At the PET-OMAD-S (machine-learned potential) level, TlInSSe (P4/mmm) shows a VRH shear modulus G of 15.07 GPa, a VRH Young's modulus of 41.54 GPa, an elastic stiffness c11 of 72.16 GPa, an elastic stiffness c12 of 45.15 GPa, an elastic stiffness c13 of 48.29 GPa and an elastic stiffness c33 of 86.53 GPa.
According to SCAN, hexagonal AlC₂Mo₃ (P6₃/mmc) has an electronic DOS in a window of about ±0.4 eV centered on the Fermi energy of 0.681 states/eV per atom.
According to r²SCAN, BaFe2P2 (I4/mmm) has an electronic DOS in a window of about ±0.2 eV centered on the Fermi energy of 0.492 states/eV per atom.
At the rev-vdW-DF2 level, trigonal BaBrI (P3m1) shows a bulk modulus of 12 GPa.
At the PET-OMat-S (machine-learned potential) level, CoPd2Fe (P4/mmm) shows an atomic volume of 14 Å³/atom.
According to PBE+D3(BJ), Ga4TeSe3 (P3m1) has an atomic volume of 26 Å³/atom.
At the r²SCAN+rVV10 level, rhombohedral ordered In₀.₅Ga₀.₅S (R3m) shows a lowest q = 0 optical phonon frequency ν_opt (minus sign if imaginary) of 60.95 cm⁻¹.
At the PBE+D3(BJ) level, hexagonal MoReS₂Se₂ (P6̄m2) shows a density of 7.481 g/cm³, a mean nearest-neighbour distance of 2.458 Å, an a-axis lattice constant of 3.260 Å, a lattice constant c of 12.16 Å and a mean bond length between the Re site and its 6 nearest neighbours of 2.392 Å.
According to PBE, M'-lutetium orthotantalate (P = 5 GPa) has an atomic volume of 12 Å³/atom. As measured, LuTaO4 (P2/c) at ambient pressure has a volume of 11.92 Å³/atom (diffraction).
According to r²SCAN, cubic Fe₄LuP₁₂ (Im3̄) (remark: doubtful) has an electronic DOS in a window of about ±0.4 eV centered on the Fermi energy of 0.262 states/eV per atom.
At the PBE level, cubic C₄NbZr₃ (Pm3̄m) shows an enthalpy of formation of -0.8 eV atom⁻¹.
According to r²SCAN+D3(BJ)-ATM, tetragonal scandium orthoniobate (P4̄m2) has a hole conductivity effective mass (directional harmonic mean) of 1.296 m₀.
According to SCAN, cubic GeNi₂Ru (Fm3̄m) has an atomic volume of 12 Å³/atom.
At the PET-MAD-S 1.6+D3(BJ) (machine-learned potential) level, an atomically thin sheet of S₂Se₄Sn₃ (ε_biax = +1.6% in plane) shows an energy difference ΔE with respect to the unstrained lattice of 5.742 meV per atom and a mean normal membrane stress (tension positive) of 1.356 N/m.
At the r²SCAN level, tetragonal Ag₂Cd (I4/mmm) (+1.5% equibiaxial strain in (001)) shows a theoretical band gap E_g of 0.0 eV.
According to PBE+D3(BJ), MgZn2O3 (P3m1) (+1.5% biaxial strain in the (0001) plane) has a theoretical band gap E_g of 1.2 eV. When MgZn2O3 (alloy, P63mc) is measured, the band gap is 3.99 eV (film, optical transmission).
According to PBE, an atomically thin sheet of LuS₂Se₂Ta has a mean nearest-neighbour distance of 2.535 Å, a height difference Δz between the highest and lowest atoms of 3.045 Å, an a-axis lattice constant of 3.680 Å, a length of lattice vector b of 6.538 Å and a mean bond length between the Lu site and its 5 nearest neighbours of 2.696 Å.
At the PBE level, rhombohedral Cl₄PbSr (R3̄m) (ε_[112̄0] = +4.5%, uniaxial) (remark: without LO-TO splitting) shows a highest optical phonon frequency at Γ of 174 cm⁻¹.
At the LDA level, hexagonal NbSe₄W (P6̄m2) shows a theoretical band gap E_g of 0.0 eV.
According to PBE, orthorhombic HfO₉Pb₃Sn₂ (Cmmm) has an a-axis lattice constant of 5.837 Å, a length of lattice vector b of 17.54 Å, a lattice constant c of 4.147 Å, a density of 9.240 g/cm³ and a mean nearest-neighbour distance of 2.202 Å.
According to PBE, tetragonal BaFe₂O₆Sn (P4/mmm) (in the PbFe₂SnO₆ lattice) has a spin polarisation near the Fermi level of 5.68 % and a maximum local spin moment of 2.785 μ_B.
According to r²SCAN, tetragonal AgLa₂Sb₄Zn (P4̄m2) (-3% equibiaxial strain in (001)) has an atomic volume of 26 Å³/atom.
At the PBEsol level, wolfram shows an atomic volume of 16 Å³/atom. Experimentally, W (Im-3m) has a volume of 15.85 Å³/atom (298 K, diffraction).
According to PET-OMAD-S (machine-learned potential), tetragonal ordered GeS₀.₂₅Se₀.₇₅ (P4/mmm) has a lowest q = 0 optical phonon frequency ν_opt (minus sign if imaginary) of -110.9 cm⁻¹.